DFT results

Crystal	Symmetry	Case	Functional	Remark	Result	measured
Al2NP	Pmc2_1	uniaxial strain ε = -1.5% along [010]	r2SCAN meta-GGA	-	average volume per atom 14.6 Å³ per atom	-
B3P2Sb	Imm2	uniaxial strain ε = +1.2% along [100]	DFT (PBEsol)	-	lattice parameter a 3.388 angstrom; unit cell dimension b 10.05 angstrom; c-axis lattice parameter 4.748 angstrom; ρ 4.438 g/cm^3; avg. NN distance rNN 1.996 angstrom; minimum first-shell coordination distance d_min of B 1.950 angstrom	-
strontium gold bismuth oxide (Sr2AuBiO6)	C2/m	ε_biax = -0.8% in the (010) plane	r2SCAN meta-GGA	-	lowest zone-center optical phonon frequency (negative if imaginary) 78.64 1/cm; ⟨ε∞⟩ 4.960; static refractive index n(0) averaged over directions 2.227	-
La2InSn intermetallic	P4/mmm	keeping the La2InGa lattice	HSE06 hybrid DFT	-	theoretical bandgap 0.00 eV	-
beryllium oxide (BeO)	F-43m	ε_biax = +3% in the (001) plane	DFT (PBEsol)	without LO-TO splitting	top zone-centre optical mode 683 1/cm	unstrained BeO (bromellite, P63mc): highest zone-centre phonon 1097 cm⁻¹ (Raman)
Al2GeO5	Cmcm	-	r2SCAN meta-GGA	-	static dielectric constant 11.7	-
barium iron oxide (Ba2FeO3)	Immm	-	r2SCAN+SOC	-	magnetic moment per atom 0.50 μB/atom	-
Fe2CoPt3 intermetallic	P2/m	-	EAM (force field)	-	B0 220 GPa	-
sodium thallium telluride (NaTlTe2)	P-6m2	-	HSE06 hybrid DFT	doubtful: it includes the strain energy of another functional's geometry	formation energy per atom -0.52 eV atom⁻¹	-
rhombohedral BaTiO3	R3m	+2% biaxial strain in the (10-10) plane	mBEEF	-	average volume per atom 13.6 Å³ per atom	unstrained BaTiO3 (R3m): volume 12.84 Å³/atom (diffraction)
Zr2PtH2	I4/mmm	-	vdW-DF2	-	lowest zone-center optical phonon frequency (negative if imaginary) 101.9 1/cm	-
silver gold aluminum oxide (AgAuAl2O4)	P-3m1	SL with (m, n) = (2, 2)	r2SCAN meta-GGA	-	ρ 7.931 g/cm^3; avg. NN distance rNN 1.967 angstrom; lattice parameter a 2.890 angstrom; c-axis lattice parameter 24.48 angstrom; average distance between Ag and its 2 nearest neighbours 2.109 angstrom; average distance between Au and its 2 nearest neighbours 2.117 angstrom	-
CuPSe	Pmn2_1	-	revTPSS	doubtful: it includes the strain energy of another functional's geometry	formation energy per atom 0.04 eV atom⁻¹	-
In4Al3PAs6	R3m	-	r2SCAN meta-GGA	-	formation energy per atom -0.47 eV atom⁻¹	-
LaAgMgIn4 intermetallic	P4/mmm	-	DFT (PBEsol)	-	DOS near EF (about ±0.4 eV) 0.413 states/eV per atom; G_VRH 31.95 GPa; Young's modulus (Voigt–Reuss–Hill average) 81.19 GPa; elastic stiffness c11 100.6 GPa; elastic stiffness c12 25.50 GPa; elastic stiffness c13 41.92 GPa	-
AuTlI3Br	Cc	-	HISS+SOC	-	theoretical bandgap 1.15 eV	-
BaAg2ZnSn	Imm2	-	r2SCAN+SOC	-	DOS near EF (about ±0.2 eV) 0.325 states/eV per atom	-
MnRh2Ga intermetallic	Fm-3m	uniaxial strain ε = -1.5% along [001]	DFT (PBEsol)	-	lowest zone-center optical phonon frequency (negative if imaginary) 187.6 1/cm	-
ordered Sc2Se0.5Te2.5	R-3m	-	HSE06 hybrid DFT	-	theoretical smallest direct gap 1.655 eV	-
tantalum tungsten titanium carbide (TaWTi2C4)	R3m	-	DFT (PBEsol)	-	lowest zone-center optical phonon frequency (negative if imaginary) 92.49 1/cm	-
Ba2SeSI2	C2	-	GW (G₀W₀@PBEsol)	-	theoretical bandgap 2.69 eV	-
SrNbNO2	Ima2	-	DFT-LDA	doubtful: it includes the strain energy of another functional's geometry	formation energy per atom -2.69 eV atom⁻¹	-
Cu3Pd intermetallic	R-3m	-	optB86b-vdW	-	DOS near EF (about ±0.2 eV) 0.354 states/eV per atom; average Fermi velocity 8.010 10⁵ m/s	-
Ge2AsP	I41md	-	HISS	-	DOS near EF (about ±0.4 eV) 0.205 states/eV per atom; maximum zone-centre phonon frequency ω_max of the modelled cell 343.7 1/cm	-